First-principles data

| compound | symmetry | case | method | result | experimental value |
|---|---|---|---|---|---|
| cubic Ru₂TaZr | Fm-3m | - | AM05 | mean density of states in a window of roughly ±0.2 eV centred on E_F 0.861 states/eV per atom; mean Fermi velocity ⟨v_F⟩ 3.980 10⁵ m/s | - |
| hexagonal BaFBr | P-6m2 | fixed BaFI cell | PBEsol | theoretical band gap 4.32 eV | unstrained BaFBr (P4/nmm): optical gap = 7.6 eV (excitation spectrum threshold) |
| orthorhombic NiLaO₃ | Imma | [010]–[001] shear strain: +1.5% | HSE06 | theoretical band gap 0.00 eV | unstrained NiLaO3 (R-3c): band gap = 0 eV (a metal, no gap) |
| tetragonal AlScN₂ | P-4m2 | (001) biaxial strain, ε_∥ = +2%, ε_⊥ = 0 | HSE06 | theoretical band gap 3.34 eV | - |